Calculated properties

When hexagonal MoP (P-6m2, no. 187) is calculated with DFT-PBEsol, the incompressibility is 238 GPa. In experiments on MoP (P-6m2), the bulk modulus is 213 GPa (WC-type hexagonal, powder, 300 K, high-pressure synchrotron XRD).

We ran DFT-PBEsol on K2Te (Fm-3m) and found that its incompressibility is 15 GPa.

We ran DFT-PBEsol on orthorhombic MoTaN2 (Imm2, no. 44) and found that its incompressibility is 368 GPa.

When tetragonal ScInN2 (P-4m2, no. 115) is calculated with PET-OMAD-S (machine-learned potential), the incompressibility is 136 GPa.

When hexagonal AuScO2 (P63/mmc, no. 194) is calculated with DFT-PBEsol, the incompressibility is 150 GPa.

When face-centered cubic Ir is calculated with DFT-PBEsol, the incompressibility is 388 GPa. As measured, Ir (Fm-3m) has a bulk modulus of 355 GPa (fcc, 300 K).

When tetragonal Al2RhRu (P4/mmm, no. 123) (1:1 superlattice) is calculated with DFT (r2SCAN), the incompressibility is 218 GPa.

We ran DFT-PBEsol on trigonal AlBaSiH (P3m1, no. 156) and found that its incompressibility is 53 GPa.